* CdSiP2 (space group I-42d): r²SCAN electron effective mass 0.34 m_0
* CsRbCaMgSb2 (space group Pmm2), 1 + 1 superlattice: PBEsol formation energy -0.70 eV atom⁻¹
* beta-TiCu3: MS0 computed electronic band gap 0.00 eV
* TiGaRuIr (space group F-43m), 1 + 1 superlattice: HSE06 (remark: doubtful: it includes the strain energy of another functional's geometry) formation energy -1.06 eV atom⁻¹
* La2FeRuAl6 (space group P4/mmm), 2 + 2 superlattice: PBEsol cell volume per atom 19.7 Å3/atom
* RbEuO2 (space group R-3m): MS-PBEl formation energy -2.26 eV atom⁻¹
* CsPbAs (space group R3m): HSE06 computed electronic band gap 0.73 eV
* CuNiZn2Ge (space group P2/m), 1 + 1 superlattice: HSE06 computed electronic band gap 0.00 eV
* TiP-type MoC: PET-OMat-S (machine-learned potential) cell volume per atom 10.4 Å3/atom
* Ti2ON (space group P-62m), 1 + 1 superlattice: vdW-DF3-opt2 cell volume per atom 10.4 Å3/atom
* rock-salt PbSe (space group Fm-3m): GAM polycrystalline longitudinal sound velocity 3.096 km/s, shear sound speed (polycrystalline) 1.804 km/s, θ_D from the mean sound velocity 186.7 K [experimental value: longitudinal speed of sound = 3200 m/s (300 K, ultrasonic pulse-echo), transverse speed of sound = 1750 m/s (300 K, ultrasonic pulse-echo), Debye temperature = 138 K (200 K, calorimetric)]
* HfSnTe4 (space group P3m1), 1 + 1 superlattice: PBEsol cell volume per atom 30.5 Å3/atom
* LaPrFe2Ge6 (space group Pmn21), 2 + 2 superlattice: PBEsol mass density 7.656 g/cc, average nearest-neighbor distance 2.438 angstrom, unit-cell edge length a 4.267 angstrom, cell parameter along the b axis 8.542 angstrom, c-axis lattice parameter 9.846 angstrom, Pr–neighbour distance averaged over the 17 closest atoms 3.249 angstrom
* A15 Mo3Si (space group Pm-3n): r²SCAN cell volume per atom 14.6 Å3/atom [experimental value: volume = 14.64 Å³/atom (diffraction)]
* simple hexagonal Sn: PBEsol DOS near E_F (about ±0.4 eV) 0.479 states/eV per atom
* wurtzite-derived Zn2PN3: PET-OMat-S (machine-learned potential) cell volume per atom 10.8 Å3/atom